DFT results

Compound & Symmetry & Case & Theory & Remark & Cell volume per atom [Å³/atom] & expt. \\
\hline
ZrSc$_7$Sn$_4$ & I$\bar{4}$2m & - & SOGGA & - & 23 & - \\
ordered Ta$_2$Mo$_{0.5}$W$_{2.5}$ & P4/mmm & - & r2SCAN & - & 17 & - \\
Ra$_2$YMoO$_6$ & Fm$\bar{3}$m & +0.75% (001) biaxial strain & PBEsol & - & 15 & - \\
Sr$_3$PbSe$_4$ & P4/mmm & -1% (001) biaxial strain & PBEsol & - & 29 & - \\
CeSn3O8 & Pm-3m & - & MACE-MPA-0 (machine-learned potential) & - & 12 & - \\
CaMgLaGa & F$\bar{4}$3m & - & OFR2 & - & 27 & - \\
Sr$_2$Mg$_2$HfScPt$_4$ & C222 & - & PET-OMat-S (machine-learned potential) & - & 23 & - \\
ordered RbMg$_{0.5}$Cd$_{0.5}$F$_3$ & Fm$\bar{3}$m & +2.25% (001) biaxial strain & PBEsol & - & 16 & - \\
HfRuVSi$_2$ & I$\bar{4}$m2 & - & r2SCAN & doubtful & 15 & - \\
sphalerite-type cadmium telluride & - & -0.8% strain applied along the [110] axis & bond-order (force field) & - & 34 & unstrained CdTe (F-43m): volume 34.01 Å³/atom (diffraction) \\
ZrCuGe$_2$ & P4/nmm & - & r2SCAN+rVV10 & - & 16 & - \\
ordered In$_{0.25}$Al$_{0.75}$P$_{0.5}$As$_{0.5}$ & R3m & +2% (0001) biaxial strain & r2SCAN & - & 24 & - \\